DFT results

Q: What does r²SCAN+D4 give for monoclinic CH6N4O4 in P21/c, No. 14 (under an applied pressure of 6 GPa)?
A: The average volume per atom is 7.3 Å3/atom.
Experimentally, CH6N4O4 (P21/c) at ambient pressure has a volume of 9.09 Å³/atom (296 K, diffraction).

Q: What does r2SCAN meta-GGA give for InGa4Al2As7 in R3m?
A: The m_e* is 0.06 m_0.

Task: estimate the r2SCAN meta-GGA result for SrN6 in P21/m (+0.5% uniaxial strain along [100]).
Answer: threshold energy for strong absorption (10 per micrometer) 4.761 eV, 589 nm reflectivity 11.67 %, index of refraction n for 589 nm light 2.038, k (589 nm) 0.000, index of refraction n for 193 nm light 1.065 and k (193 nm) 2.538

Task: estimate the DFT (PBEsol) result for tetragonal BaMnAs in P4/nmm, No. 129 (cell parameters taken from BaMnP).
Answer: magnetic moment per atom 0.60 μB/atom